Simulation summary

Crystal	Space group	lab value	Method	Remark	Result
bcc elemental tin	Im-3m, no. 229	Sn (I41/amd): volume = 27.05 Å³/atom (diffraction)	MACE-MPA-0 (machine-learned potential)	-	average volume per atom 27.3 Å³ per atom
NiFeTl2O4	C2/c, no. 15	-	DFT (r2SCAN)	-	max. atomic spin moment m_s 3.570 Bohr magnetons
Sn5GeSi10	P2, no. 3	-	GFN1-xTB (tight binding)	without LO-TO splitting	highest Γ-point phonon frequency 472 1/cm
HfZrPb2O6	P4mm, no. 99	-	DFT (r2SCAN)	-	calculated smallest valence-to-conduction band gap at the same k-point 2.948 eV